Calculated properties

Formula  Symmetry  Case  observed  Functional  Remark  Result
HfTaC2  P4/nmm  (100) surface, 9.6 Å film  -  SevenNet-l3i5 (machine-learned potential)  -  surface formation energy 2.8 J/m2
Cu2PtC6N8H6  P-3m1, no. 164  neutral vacancy on the hydrogen sublattice, 69-atom cell  -  PBEsol+SOC  -  total magnetic moment per cell 0.999 μ_B; highest spin moment of any atom 0.395 μ_B; largest absolute orbital contribution to an atom's magnetic moment 0.027 μ_B
Pt3Ag5  P4/mmm, no. 123  (110) surface, 7.9 Å film  -  r2SCAN meta-GGA  -  E_vac − E_F 4.6 eV
wolframite-type NiWO4  -  substitutional ruthenium impurity at the nickel site, 1 in 4  undoped NiWO4 (wolframite, P2/c): band gap 2.97 eV  HISS  not the ground state; doubtful  calculated widest DOS gap near the Fermi level E_F 2.147 eV
BaH2TeO2F4  Pmn21, no. 31  (100) surface, 8.2 Å film  -  DFT (PBEsol)  -  surface formation energy 0.2 J/m2
V3Rh2Pt3  Pm, no. 6  -  -  MACE-MPA-0 (machine-learned potential)  -  formation energy -0.5 eV atom⁻¹
Li2Ba2ZrS5  C2/m, no. 12  -  -  r2SCAN meta-GGA  -  calculated band gap 1.4 eV
HfZrH4S4  C2/m, no. 12  -  -  rev-vdW-DF2  -  V/N 20 Å3/atom
CdBeHg2Te4  I-42m, no. 121  -  -  vdW-DF2  -  modulus of rigidity (Hill average) 13.24 GPa; modulus of elasticity (Hill average) 34.85 GPa; C11 43.42 GPa; C12 26.26 GPa; C13 25.79 GPa; C33 41.98 GPa
Cd3S2Se  Fdd2, no. 43  (010) surface, 6.3 Å film  -  r2SCAN meta-GGA  -  surface formation energy 0.4 J/m2
Ti3VC2  P63/mmc  -  -  HSE06 hybrid DFT  doubtful: the cells may differ in a second way, such as a distortion that only some of them made, so their differences needn't come from the stated change  DOS within ~0.4 eV of E_F 0.492 states/eV per atom
Mg3Ga2SnO8  Cm, no. 8  substitutional aluminum impurity at the magnesium site (site 1 of 3), 1 in 6  -  HSE06 hybrid DFT  -  calculated widest DOS gap near the Fermi level E_F 3.574 eV; calculated occupied-unoccupied gap 0.000 eV
TlCNS  Pbcm  (010) surface, 10.0 Å film  -  r2SCAN meta-GGA  -  avg. NN distance r_NN 1.722 Å; vertical distance between the film's topmost and bottommost nuclei 8.744 Å; smallest interatomic separation 1.181 Å
Y3GaSe4S2  P1, no. 1  -  -  DFT (PBEsol)  -  formation energy -1.6 eV atom⁻¹
In6GaAlN8  Pm, no. 6  neutral nitrogen interstitial, 32-atom cell  -  r2SCAN meta-GGA  -  largest displacement of a host atom 0.711 Å
Pd4Au3  -  film, in (001) orientation,, about 10 Å thick ({110} on the underlying cubic axes)  -  DFT-LDA  -  DOS within ~0.2 eV of E_F 1.243 states/eV per atom
TiTaNbMn3  I4/mmm, no. 139  -  -  GAM  doubtful: it includes the strain energy of another functional's geometry  ΔE_mix vs. P4/mmm TiNb2Mn3 and P4/mmm TiTa2Mn3 1.416 meV/atom
YS  -  film, in (001) orientation,, about 11 Å thick  -  HSE12s  doubtful: this k-mesh is coarse for a metal  E_vac − E_F 2.1 eV
MgB7  C2/m  -  MgB7 (Imma): band gap 1.9 eV (single crystal, UV-vis spectroscopy)  r2SCAN meta-GGA  -  calculated widest DOS gap near the Fermi level E_F 1.717 eV; calculated occupied-unoccupied gap 1.717 eV
WNbS4  P-6m2, no. 187  neutral vacancy on the niobium sublattice, 24-atom cell, from the pure elements  -  rev-vdW-DF2  -  formation energy E_f 5.5 eV
RbMgAgTe2  I-4m2  -  -  DFT-LDA  doubtful  harmonic mean of the directional hole effective masses 0.888 m_0
rock-salt NbC  Fm-3m  -  bulk modulus 320 GPa (298 K, isothermal)  DFT (PBEsol)  -  compression modulus 322 GPa
LaZn2As2  -  (10-11) film, about 10 Å thick (on the ordered crystal's own axes), with Ga for the outermost Zn  -  DFT (PBEsol)  -  E_vac − E_F 3.6 eV
LaAuO  R-3m, no. 166  (11-20) surface, 6.1 Å film  -  r2SCAN meta-GGA  -  E_vac − E_CBM 2.4 eV
RhNi4  I4/m, no. 87  (101) surface, 9.0 Å film  -  DFT (PBEsol)  -  DOS within ~0.2 eV of E_F 1.592 states/eV per atom; near-E_F spin polarization -58.95 %; highest spin moment of any atom 0.829 μ_B
VMo2CrN4  P-6m2, no. 187  substitutional titanium impurity at the molybdenum site, 1 in 8  -  r2SCAN+rVV10  -  substitution energy E_sub -2.4 eV
La2AsSe  Pmmn, no. 59  -  -  DFT-LDA  -  DOS within ~0.4 eV of E_F 0.349 states/eV per atom
MnAlSi  P4/nmm  -  -  SevenNet-l3i5 (machine-learned potential)  -  V/N 14 Å3/atom
LaZrSi  P4/nmm  -  -  DFT (PBEsol)  -  lowest optical-branch frequency at the BZ center (negative for an imaginary mode) 72.96 cm⁻¹
Ge2Si3  I-4m2, no. 119  substitutional tin impurity at the silicon site (site 2 of 3), 1 in 18  -  r2SCAN meta-GGA  -  lattice constant a 3.936 Å; c lattice constant 27.82 Å; average distance from the dopant site to its 4 nearest neighbors 2.550 Å; atomic volume change ΔΩ/Ω_0 2.059 %
TaVMo  -  film, in (100) orientation,, about 8 Å thick (on the ordered crystal's own axes), with Ti for the outermost V  -  r2SCAN meta-GGA  -  DOS within ~0.2 eV of E_F 0.879 states/eV per atom
α-cristobalite SiO2  P41212  -  volume 14.27 Å³/atom (296 K, diffraction)  r2SCAN meta-GGA  -  V/N 14 Å3/atom